Simulation summary

PBEsol predicts that orthorhombic KNp2Te6 [#71] (+2% biaxial strain in the (001) plane) has a near-Fermi-level density of states (DOS, window half-width ≈ 0.2 eV) of 1.761 states/eV per atom, a spin polarization near the Fermi level of 90.64 %, a strain energy of 6.512 meV atom⁻¹ and an average in-plane stress (tensile positive) of 1.608 GPa. rVV10 gives PtV2SnS8 [P2/m] a net magnetic moment μ of 0.15 μB per atom. r2SCAN predicts that triclinic CdMgZn3O5 [#1] (+1.2% uniaxial strain along [010]) has a calculated minimum direct band gap of 1.270 eV. HSE06 gives wurtzstannite Cu2HgGeS4 (+1.5% biaxial strain in the (010) plane) a V/N of 20.5 Å³ per atom. When unstrained Cu2HgGeS4 (I-42m) is measured, the volume is 19.84 Å³/atom (diffraction). HSE06 gives tetragonal Ba2Pb4HfO8 [#139] a calculated E_gap of 1.80 eV. r2SCAN predicts that Ba2Zn2Sn [C2/c] has a lattice parameter a of 10.83 Å, a b-axis length of 6.520 Å, a c lattice constant of 8.949 Å, a D_calc of 5.677 g/cm³, an average distance from each atom to its closest neighbor of 2.992 Å and an angle between the a and c axes of the conventional cell of 103.9 °. r2SCAN+rVV10 gives ScFeO3 [P4mm] (remark: doubtful) a harmonic average of the effective mass of holes over crystal directions of 3.145 m₀. r2SCAN+D4 predicts that triclinic C11H20N2O3 [#1] (at 4 GPa) (remark: doubtful) has a harmonic average of the effective mass of holes over crystal directions of 3.445 m₀.